Computed values

r2SCAN+D3(BJ)-ATM run on Mg₆SSe₂Te₃ (space group No. 6), (100)-plane biaxial strain: -1.2% finished: calculated smallest direct gap = 2.550 eV
HSE run on ordered Ge₀.₁₂₅Si₀.₈₇₅ (space group No. 8) finished: calculated smallest direct gap = 1.430 eV
evGW0@PBEsol run on Na2PbCdCl6 (space group R3), +1.5% uniaxial strain along [1-100] finished: calculated smallest direct gap = 5.833 eV
DD-r2SCANH run on TiRuTe (space group F-43m) finished: calculated smallest direct gap = 1.876 eV
rev-vdW-DF2 run on Ruddlesden-Popper Ba₂O₄Sn, under biaxial strain of +1.6% in the (001) plane, other dimensions fixed finished: calculated smallest direct gap = 2.775 eV
r²SCAN run on In₃Ru (space group No. 136), under biaxial strain of +2% in the (110) plane, other dimensions fixed finished: calculated smallest direct gap = 0.657 eV
B3LYP run on Al₃CuP₂Se₂ (space group No. 115), in the CuGa₃P₂Se₂ lattice finished: calculated smallest direct gap = 2.541 eV
optB86b-vdW run on InN₅Sc₂Y₂ (space group No. 71) finished: calculated smallest direct gap = 0.714 eV
r2SCAN0 run on ordered ZnS₀.₅Se₀.₅ (space group No. 115), P = 4.5 GPa finished: calculated smallest direct gap = 3.938 eV
HSE run on Ca₄NSbTe (space group No. 63) finished: calculated smallest direct gap = 1.778 eV
PBE0 run on AsGaHNa (space group No. 156) finished: calculated smallest direct gap = 2.857 eV
MN15 run on AuGaMg₂Se₄ (space group No. 121), P = 2 GPa finished: calculated smallest direct gap = 3.410 eV
r2SCANh run on Br₄Cl₂InRbSn (space group No. 5), (001)-plane biaxial strain: -2.4% finished: calculated smallest direct gap = 3.299 eV
HSE06+D3 run on N (space group P63/mmc), at 1 GPa finished: calculated smallest direct gap = 8.981 eV [measured: N2 (Pa-3): optical gap 8.5 eV (film, 6 K, VUV absorption)]
HSE12 run on ZrAuAl (space group F-43m), +1% biaxial strain in the (001) plane finished: calculated smallest direct gap = 0.933 eV
evGW0@r2SCAN run on HgMg₂Se₆Zn₃ (space group No. 156) finished: calculated smallest direct gap = 1.527 eV